LiMnF3 (#148), biaxially strained by -1.5% in the (11-20) plane by DFT-r2SCAN → net magnetization 0.00 Bohr magnetons per atom
La2VCrO6 (#14) by PBE+U → net magnetization 0.10 Bohr magnetons per atom
CrNbS4 (#65), (001) plane strained biaxially by -2.25%, remaining dimensions unchanged by DFT-PBEsol → net magnetization 0.38 Bohr magnetons per atom
fct CoPt by DFT-r2SCAN → net magnetization 1.21 Bohr magnetons per atom; vs measured: net moment 1.2 μB/atom
Fe3NiSb3As5 (#6) by DFT-r2SCAN → net magnetization 0.19 Bohr magnetons per atom
LiCNi3 (Pm-3m) by WC → net magnetization 0.00 Bohr magnetons per atom
Mn2CuCoGe2 (P-6m2), +0.8% uniaxial strain along [1-100] by DFT-PBE → net magnetization 1.01 Bohr magnetons per atom
Fe4STe3 (Pmm2) by PW91 → net magnetization 0.85 Bohr magnetons per atom
LiAg2VO4 (#31) by DFT-r2SCAN → net magnetization 0.00 Bohr magnetons per atom
MnN2O6 (#205), +2% [111] uniaxial strain, lateral dimensions fixed by DFT-PBEsol → net magnetization 0.56 Bohr magnetons per atom
Ba3Sr2Cr5O15 (#65) by PBE+U → net magnetization 0.40 Bohr magnetons per atom
CsK2Ni3F9 (R-3m) by PBE+U → net magnetization 0.13 Bohr magnetons per atom